Crystal  Symmetry  Theory  Compression modulus [GPa]  expt.
ordered CdS$_{0.25}$Se$_{0.5}$Te$_{0.25}$  P$\bar{4}$m2, tetragonal  DFT-PBEsol  51  -
HgAg$_2$GeS$_4$  I$\bar{4}$, tetragonal  MACE-MPA-0 (machine-learned potential)  50  -
ordered In$_{0.5}$Ga$_{0.5}$S$_{0.75}$Se$_{0.25}$  Cm, monoclinic  SevenNet-0+D3(BJ) (machine-learned potential)  32  -
ZrLaB$_4$  P6/mmm, hexagonal  PET-OMAD-S (machine-learned potential)  218  -
MgAg4P2  P42/mnm  PET-OMAD-S (machine-learned potential)  85  -
SnTaHfSe$_6$  P3m1, trigonal  rVV10  37  -
Au7Cu  Fmmm  DFT-PBEsol  173  -
lithium fluoride (LiF)  Fm$\bar{3}$m, cubic  PET-OMAD-S (machine-learned potential)  85  bulk modulus = 69.6 GPa
KHTe  P2$_1$/m, monoclinic  DFT-r2SCAN  12  -
Al$_2$CaGe$_2$O$_8$  P$\bar{3}$, trigonal  rigid-ion Morse (force field)  103  -
ordered Mg$_{0.25}$Hg$_{0.75}$Se$_{0.25}$Te$_{0.75}$  Cm, monoclinic  MACE-MPA-0+D3(BJ) (machine-learned potential)  40  -
Mg$_3$Ba$_2$Si  R$\bar{3}$m, rhombohedral  HSEsol  32  -
ScLiI$_4$  P2/m, monoclinic  PET-OMAD-S+D3(BJ) (machine-learned potential)  21  -
Ir2CuAl  P4/mmm  DFT-PBEsol  257  -
Na4H4TeSSe2  #8  PET-OMat-S+D3(BJ) (machine-learned potential)  21  -
Pt$_4$Ru$_2$Sc$_5$Zr  I4/mmm, tetragonal  MACE-MPA-0 (machine-learned potential)  140  -